Simulation summary

HfTa₃C₄ (Cmmm); HISS; atomic volume: 11 A^3/atom
lead(IV) oxide (C2/m), at p = 3 GPa; r2SCAN; atomic volume: 14 A^3/atom; vs experimental value: PbO2 (P42/mnm) at ambient pressure: volume 13.87 Å³/atom (diffraction)
Sr₄Cl₃FAt₄ (I-42m); PET-MAD-S 1.6+D3(BJ) (machine-learned potential); atomic volume: 32 A^3/atom
magnesium acetylide (P4₂/mnm), under biaxial strain of +0.5% in the (001) plane; r2SCAN; atomic volume: 13 A^3/atom
LaYCu2S4 (P-3m1), +0.75% biaxial strain in the (11-20) plane; PET-OMat-S+D3(BJ) (machine-learned potential); atomic volume: 27 A^3/atom
Ti4SnPN2 (P-6m2); MACE-MPA-0 (machine-learned potential); atomic volume: 13 A^3/atom
TiCrIr₆ (P4/mmm); rMS-RPBEl; atomic volume: 14 A^3/atom
Ti₂Sn₃S₇Se₃ (P3m1), uniaxial [11-20] strain of +1.5%; r2SCAN+D3(BJ); atomic volume: 23 A^3/atom
HfNbV₂N₄ (P3m1); r2SCAN; atomic volume: 10 A^3/atom
FeBe3 (P4/mmm), -0.8% uniaxial strain along [110]; PBEsol (remark: not the ground state); atomic volume: 8 A^3/atom
PtSeSO₈ (Cm), under biaxial strain of +1.6% in the (010) plane; PET-OMat-S+D3(BJ) (machine-learned potential); atomic volume: 14 A^3/atom
BaSrZnAs2 (Cmc21); PET-OMat-S (machine-learned potential); atomic volume: 30 A^3/atom
Zr₂Rh₃Si (R-3m); PET-OMat-S (machine-learned potential); atomic volume: 16 A^3/atom
SbP₃O₄F₄ (P1); rVV10; atomic volume: 16 A^3/atom
ZrAgAl (I4mm); r2SCAN; atomic volume: 18 A^3/atom
Na₃Ag₃Sb₂ (R-3m), uniaxial [0001] strain of +2%; vdW-DF2; atomic volume: 29 A^3/atom